DFT results

According to PET-OMAD-S (machine-learned potential), Co4GeSi3 in R3 (at 1.5 GPa) has a volume of 10.8 Å³/atom. At the GGA-PBE level, NiPdPt₂Co₄O₈ in #12 shows a volume of 10.3 Å³/atom. When FeSb2S4 (Pnma) at ambient pressure is measured, the volume is 21.77 Å³/atom (diffraction). At the PET-MAD-S 1.6 (machine-learned potential) level, FeSb₂S₄ in #62 (pressurized to 6 GPa) shows a volume of 18.4 Å³/atom. In the lab, NbSi2 (P6222) shows a volume of 14.60 Å³/atom (diffraction). According to LDA, C11b niobium disilicide has a volume of 14.3 Å³/atom. At the CHGNet 0.3.0 (machine-learned potential) level, Na6S5O in P31m (-1.5% biaxial strain in the (0001) plane) (remark: doubtful: it relaxed to a cell whose proportions differ from the given one's by over 8%) shows a volume of 21.1 Å³/atom. According to PBE+U, half-Heusler LuNiBi in F-43m has a volume of 21.5 Å³/atom. In the lab, unstrained Sr2PdO3 (Immm) shows a volume of 15.10 Å³/atom (diffraction). According to GGA-PBEsol, Sr2PdO3 in Immm (+1.5% biaxial strain in the (100) plane) has a volume of 15.1 Å³/atom. At the LDA level, SnHfSiO6 in P2 shows a volume of 19.6 Å³/atom. At the r²SCAN level, Y₂OTe₂ in #187 (uniaxial strain ∥ [0001]: +2%) shows a volume of 28.2 Å³/atom. In experiments on In2Ge2O7 (C2/m) at ambient pressure, the volume is 12.73 Å³/atom (300 K, diffraction). According to SevenNet-l3i5 (machine-learned potential), thortveitite-type indium germanate (pressurized to 7.5 GPa) has a volume of 12.8 Å³/atom. When GeS (Pnma) is measured, the volume is 20.48 Å³/atom (diffraction). At the revPBE level, cubic germanium monosulfide in #225 shows a volume of 20.4 Å³/atom. According to GGA-PBEsol, GaBP₂ in #156 has a volume of 15.6 Å³/atom. At the rev-vdW-DF2 level, Ge2As2Te5 in P-3m1 (-1% biaxial strain in the (0001) plane) shows a volume of 27.4 Å³/atom. As measured, TiO2 (I41/amd) has a volume of 12.01 Å³/atom (diffraction). According to GGA-PBEsol, anatase titanium dioxide in #141 has a volume of 11.3 Å³/atom. At the r²SCAN level, PdAuPb₄ in #97 (+2.4% biaxial strain parallel to (001)) shows a volume of 25.5 Å³/atom. At the GGA-PBE level, Ni₃Cu in #166 shows a volume of 11.1 Å³/atom.